cubic Li (lithium) (space group Fm-3m, cubic), (110) in-plane biaxial strain of +3.6% by optB86b-vdW → atomic volume 21.6 Å3/atom; vs measured: unstrained Li (Fm-3m): volume = 21.35 Å³/atom (diffraction)
NaCl (sodium chloride), at a pressure of 6 GPa by PET-OMat-S (machine-learned potential) → atomic volume 19.4 Å3/atom; vs measured: NaCl (Fm-3m) at ambient pressure: volume = 22.42 Å³/atom (295 K, diffraction)
MgO (magnesium oxide), (110) in-plane biaxial strain of +1% by rigid-ion Morse (force field) → atomic volume 9.7 Å3/atom; vs measured: unstrained MgO (Fm-3m): volume = 9.33 Å³/atom (298 K, diffraction)
B2 AuZn (space group Pm-3m), +1.6% biaxial strain in the (001) plane by CHGNet 0.3.0 (machine-learned potential) → atomic volume 16.3 Å3/atom; vs measured: unstrained AuZn (Pm-3m): volume = 15.58 Å³/atom (diffraction)
cubic GeC7 (space group P-43m, cubic) by DFT (PBE) → atomic volume 7.2 Å3/atom
tetragonal lanthanum dicarbide (space group I4/mmm, tetragonal), (001) in-plane biaxial strain of +1.2% by r2SCAN+SOC → atomic volume 17.5 Å3/atom; vs measured: unstrained LaC2 (I4/mmm): volume = 16.95 Å³/atom (diffraction)
calcite calcium carbonate by DFT (PBEsol) → atomic volume 12.2 Å3/atom; vs measured: volume = 12.29 Å³/atom (298 K, diffraction)
cubic La3ScN (space group Pm-3m, cubic) by r2SCAN meta-GGA → atomic volume 27.8 Å3/atom
tetragonal ScInN2 (space group P4/mmm, tetragonal), at a pressure of 6 GPa by PET-OMat-S (machine-learned potential) → atomic volume 11.9 Å3/atom
zinc-blende ZnS (space group F-43m, cubic), (001) in-plane biaxial strain of +1.5% by Stillinger-Weber (force field) → atomic volume 20.0 Å3/atom; vs measured: unstrained ZnS (F-43m): volume = 19.78 Å³/atom (diffraction)
Ga4As3Sb (space group P3m1) by DFT (PBEsol) → atomic volume 24.1 Å3/atom
CsCl-type rhodium aluminide by PET-OMAD-S (machine-learned potential) → atomic volume 13.1 Å3/atom
cubic rhenium trioxide, at a pressure of 5 GPa by DFT (PBEsol) → atomic volume 12.9 Å3/atom; vs measured: ReO3 (Pm-3m) at ambient pressure: volume = 13.02 Å³/atom (diffraction)
PtCu2Al (space group P-3m1) by RPBE → atomic volume 14.2 Å3/atom
orthorhombic CsSn (space group Cmcm, orthorhombic) by DFT (PBEsol) → atomic volume 47.6 Å3/atom; vs measured: CsSn (I41/acd): volume = 45.51 Å³/atom (295 K, diffraction)
InP (indium phosphide), uniaxial [001] strain of -0.75% by Vashishta (force field) → atomic volume 25.2 Å3/atom; vs measured: unstrained InP (F-43m): volume = 25.41 Å³/atom (diffraction)